First-principles data

cubic BaMoO3, calcium dopant on a molybdenum site (Ca_{Mo}), substituted fraction x = 1/8; PBEsol; electronic density of states near the Fermi level (within about 0.4 eV) 0.329 states/eV per atom
NaCl-type plutonium monobismuthide; PBEsol+SOC (remark: not the ground state); electronic density of states near the Fermi level (within about 0.4 eV) 2.788 states/eV per atom; largest local spin magnetic moment μ_spin 4.725 μ_B; highest atom-resolved orbital moment mL in absolute value 2.966 μ_B; vs expt.: ordered moment 0.5 μB (for Pu)
Sr3NbAl2O9 in P-3m1, trigonal, neutral strontium vacancy (V_{Sr}) (site 2 of 2), 45-atom simulation cell; HSE06; electronic density of states near the Fermi level (within about 0.4 eV) 0.343 states/eV per atom
W2MoAl in P4_2/mmc, tetragonal; r2SCAN; electronic density of states near the Fermi level (within about 0.4 eV) 0.390 states/eV per atom
In4Al2N5As in Cm, neutral In vacancy (site 1 of 4), 36-atom cell; r2SCAN; electronic density of states near the Fermi level (within about 0.4 eV) 0.195 states/eV per atom
Mg2Hf2Ti in I4/mmm, tetragonal, neutral hafnium vacancy (V_{Hf}), 25-atom simulation cell; GAM; electronic density of states near the Fermi level (within about 0.4 eV) 0.823 states/eV per atom
RuCo2NiAl4 in P4/mmm, tetragonal, palladium dopant on a ruthenium site (Pd_{Ru}), substituted fraction x = 1/4; r2SCAN; electronic density of states near the Fermi level (within about 0.4 eV) 0.403 states/eV per atom
La3Cu in Pnma, orthorhombic, lutetium dopant on a lanthanum site (Lu_{La}) (15-fold site), substituted fraction x = 1/24; BEEF-vdW; electronic density of states near the Fermi level (within about 0.4 eV) 1.392 states/eV per atom